At the r²SCAN level, cubic KCdF3 (space group Pm-3m, cubic) shows an average volume per atom of 16.9 Å³/atom. Measurements on KCdF3 (Pnma) find a volume of 16.13 Å³/atom (diffraction). At the PBEsol level, Cs2AgI7 (space group I4/mmm) shows an average volume per atom of 44.1 Å³/atom. At the r²SCAN level, Li2PbGeS4 (space group I-42m, tetragonal) shows an average volume per atom of 20.9 Å³/atom. At the r2SCAN+U level, CoInF3 (space group Pm-3m, cubic) shows an average volume per atom of 14.1 Å³/atom.